tetragonal LaOCl (space group P4/nmm), +4.5% biaxial strain in the (100) plane, other dimensions held by HSE06@PBE => calculated smallest direct gap 6.829 eV
BaMg2Bi2 (space group P-3m1) by DFT-LDA => lowest optical phonon frequency at Γ (imaginary shown as negative) 52.33 cm-1
sinoite (disilicon dinitride oxide), (001)-plane biaxial strain: -2.4% by DFT (PBEsol) (remark: doubtful) => directionally averaged hole effective mass (harmonic mean) 4.828 m₀
Ba2ZrSnO6 (space group P4/mmm) by DFT (r2SCAN) => calculated smallest direct gap 3.298 eV [measured: BaZr0.5Sn0.5O3 (alloy, Pm-3m): band gap = 4.2 eV (UV-vis diffuse reflectance at room temperature)]
In8N5P3 (space group P3m1) by PET-OMat-S (machine-learned potential) => elastic tensor component C44 32.18 GPa, Poisson's ratio (Voigt–Reuss–Hill average) 0.312, empirically estimated Vickers hardness 5.452 GPa, isotropic aggregate VP 4.803 km/s, polycrystalline transverse sound velocity 2.509 km/s, θD from elastic constants 310.1 K
LiSbO2 (space group P3m1), at 4 GPa by PET-MAD-S 1.6+D3(BJ) (machine-learned potential) (remark: doubtful: it relaxed to a cell whose proportions differ from the given one's by over 8%) => mean atomic volume 14.6 A^3/atom
anatase hafnium oxide by DFT (PBE) (remark: doubtful: it includes the strain energy of another functional's geometry) => total-energy difference E − E_Pca21 -32.26 meV atom⁻¹
ScInSi2O7 (space group C2) by mBJ => CBM effective mass 0.81 m₀
ordered TiPtGe0.6Si0.4 (space group R3m) by SevenNet-0 (machine-learned potential) => mean atomic volume 17.6 A^3/atom
CoAuSn8 (space group C222) by DFT (PBEsol) (remark: doubtful: it includes the strain energy of another functional's geometry) => heat of formation -0.13 eV/atom
MgZn2O3 (space group Cmc2_1), Cmc21 configuration, 44% heteroatomic pairs by MACE-MPA-0 (machine-learned potential) => mean atomic volume 12.3 A^3/atom
CoNi2Sn6 (space group I4/mmm), (001)-plane biaxial strain: -1.6% by DFT-LDA => D(E) averaged from about 0.2 eV below to about 0.2 eV above EF 0.376 states/eV per atom, elastic strain energy 6.089 meV atom⁻¹, mean in-plane normal stress in the tension-positive convention -3.316 GPa
Fe3Mn5Pt8 (space group Amm2) by PET-OMat-S (machine-learned potential) (remark: not the ground state) => lowest optical phonon frequency at Γ (imaginary shown as negative) 50.84 cm-1
silicon carbide (space group P3m1), +2.25% shear, axes [0001] and [1-100] by DFT (PBEsol) => εs 10.6 [measured: unstrained SiC (6H, P63mc): static permittivity = 9.66]
Zr9V4Rh (space group P6_3/mmc) by DFT (PBE) => heat of formation -0.08 eV/atom
ordered GaP0.875As0.125 (space group R3), (0001)-plane biaxial strain: -1% by PBE+D3(BJ) => calculated electronic band gap 0.25 eV
lithium hexafluorostannate (space group P-31m), +1% [11-20] uniaxial strain, lateral dimensions fixed by DFT (PBE) => ⟨dNN⟩ 2.020 Å, shortest Li–neighbor distance in the first coordination shell 2.057 Å, maximum distance from Li to its first-shell neighbors 2.073 Å
tantalum phosphide (space group I4_1md) by DFT (PBE) => mean atomic volume 15.8 A^3/atom
ordered Sn0.5Ge0.5 (space group P6_3mc), at p = 1 GPa by DFT (r2SCAN) => DOS(EF) 0.008 states/eV per atom
CaMgFeH6 (space group F-43m) by DFT (PBEsol) => mean atomic volume 8.1 A^3/atom
ordered WS0.75SeTe0.25 (space group Cm) by r2SCAN+D3(BJ) => directionally averaged hole effective mass (harmonic mean) 0.844 m₀
HfZr2N3 (space group P-3m1), under uniaxial strain of +1.2% in the [11-20] direction by DFT (r2SCAN) => a 3.226 Å, c lattice constant 15.79 Å, density ρ 9.335 g/cm3, ⟨dNN⟩ 2.261 Å, shortest Hf–neighbor distance in the first coordination shell 2.232 Å, maximum distance from Hf to its first-shell neighbors 2.255 Å
Pb2GeSTe2 (space group P3m1) by PET-MAD-S 1.6 (machine-learned potential) => elastic tensor component C44 18.00 GPa, Poisson's ratio (Voigt–Reuss–Hill average) 0.271, isotropic aggregate VP 2.703 km/s, polycrystalline transverse sound velocity 1.514 km/s, θD from elastic constants 161.0 K
η′-Cu6Sn5, (001)-plane biaxial strain: +1.5% by DFT (r2SCAN) => mean atomic volume 18.0 A^3/atom [measured: unstrained Cu6Sn5 (C2/c): volume = 17.78 Å³/atom (diffraction)]
InGa2Sb3 (space group P3m1) by PW91 => mean atomic volume 32.5 A^3/atom
Ni3Al4 (space group C2/m), +2.25% shear strain between [001] and [010] by DFT (PBEsol) => D(E) averaged from about 0.2 eV below to about 0.2 eV above EF 0.493 states/eV per atom, elastic strain energy 1.035 meV atom⁻¹, shear stress component 1.042 GPa
ZrCrN2 (space group P4/mmm) by DFT (r2SCAN) => net magnetic moment μ 0.79 Bohr magnetons per atom
Mg2FeRhNi4C2 (space group I4/mmm) by PET-OMat-S (machine-learned potential) => elastic tensor component C44 74.51 GPa
Ti4PdPt3Sn4 (space group P-43m), +2.25% shear strain between [110] and [001] by BLYP => directionally averaged hole effective mass (harmonic mean) 0.819 m₀
PbAl2SiO6 (space group P-3m1) by LAK => calculated smallest direct gap 1.058 eV
TeMoO6, two-dimensional (2D) nanosheet by DFT (r2SCAN) (remark: doubtful) => D(E) averaged from about 0.2 eV below to about 0.2 eV above EF 0.120 states/eV per atom
rock salt titanium carbide by revTPSS => mean atomic volume 10.1 A^3/atom [measured: volume = 10.13 Å³/atom (diffraction)]